Calculated properties

Crystal, Symmetry, Functional, Remark, Result, experiment
trigonal rubidium hexachloroplumbate (Rb2PbCl6), P-3m1, PET-OMat-S (machine-learned potential), without LO-TO splitting, highest zone-center phonon 248 cm-1, -
LaNbO4, I41/amd, hybrid DFT (HSE06), -, volume 16.4 Å³/atom, LaNbO4 (C2/c): volume 13.95 Å³/atom (diffraction)